Simulation summary

Calculations on In3GaNAs3 (No. 1) with PET-MAD-S 1.6 (machine-learned potential) yield an average volume per atom of 23.4 Å3/atom. Calculations on Ta3Te2Se4 (No. 8) with rVV10 yield an average volume per atom of 24.7 Å3/atom. With DFT-r2SCAN, we obtain for C40 tantalum digermanide an average volume per atom of 16.0 Å3/atom. As measured, it has a volume of 15.79 Å³/atom (diffraction). Calculations on strontium scandium arsenide (SrScAs) (No. 129) with DFT-PBEsol yield an average volume per atom of 28.0 Å3/atom. Calculations on RuNi4Al5 (P4/mmm) with MACE-MPA-0 (machine-learned potential) yield an average volume per atom of 12.4 Å3/atom. With MACE-MPA-0 (machine-learned potential), we obtain for In2Al2BAs5 (No. 160) an average volume per atom of 24.0 Å3/atom. Calculations on palmierite-type Ba3Nb2O8 with SevenNet-l3i5+D3(BJ) (machine-learned potential) yield an average volume per atom of 17.7 Å3/atom. In experiments on it, the volume is 17.29 Å³/atom (diffraction). Calculations on VRuRh4 (P2/m) with DFT-PBEsol yield an average volume per atom of 13.3 Å3/atom. With DFT-PBEsol, we obtain for Y2CoAl intermetallic (No. 123) an average volume per atom of 20.5 Å3/atom. With DFT-PBEsol, we obtain for Y2Ni2Sn intermetallic (No. 10) an average volume per atom of 19.6 Å3/atom. With PET-OMAD-S+D3(BJ) (machine-learned potential), we obtain for Na2LiPSe4 (No. 82) an average volume per atom of 22.5 Å3/atom. Calculations on Hg2SnGeAs4 (No. 42) with DFT-PBEsol yield an average volume per atom of 26.8 Å3/atom. Calculations on Pd6NiSn intermetallic (No. 123) with SevenNet-0 (machine-learned potential) yield an average volume per atom of 15.5 Å3/atom. Calculations on LuSc3In2F14 (Imm2) with SevenNet-0 (machine-learned potential) yield an average volume per atom of 15.4 Å3/atom. With DFT-r2SCAN, we obtain for strontium nickel platinum silicide (Sr2NiPt3Si4) (No. 115) an average volume per atom of 17.9 Å3/atom. With DFT-r2SCAN, we obtain for strontium calcium hafnium oxide (SrCa5HfO8) (No. 71) an average volume per atom of 15.0 Å3/atom. With HSE06+D3, we obtain for MgSnSi2O6 (R3) an average volume per atom of 13.1 Å3/atom. With PET-MAD-S 1.6 (machine-learned potential), we obtain for palladium mercury selenide (Pd5HgSe) (No. 123) an average volume per atom of 16.6 Å3/atom. With DFT-PBEsol, we obtain for Ag2AlGaCl2Br6 (P1) an average volume per atom of 31.0 Å3/atom. With DFT (LDA), we obtain for magnesium telluride (No. 36) an average volume per atom of 32.9 Å3/atom. In experiments on MgTe (P63mc), the volume is 32.42 Å³/atom (diffraction). Calculations on Ti2GeO6 (No. 21) with revTPSS yield an average volume per atom of 19.1 Å3/atom. With DFT-r2SCAN, we obtain for Ta6FeRu intermetallic (No. 12) an average volume per atom of 16.4 Å3/atom. With DFT-r2SCAN, we obtain for TiTlSn intermetallic (No. 11) an average volume per atom of 24.4 Å3/atom. Calculations on barium tin telluride (BaSn2Te3) (No. 15) with DFT-r2SCAN yield an average volume per atom of 37.5 Å3/atom.